DFT results

compound, space group, method, maximum local spin moment [μ_B], experiment
VTiHf₂O₈, Pm, r2SCAN+rVV10, 0.975, -
GeCrTe₃, R-3, rev-vdW-DF2, 3.015, "ordered moment = 3 μB (layered van der Waals crystal, ferromagnetic, single crystal, for Cr, 10 K, magnetization)"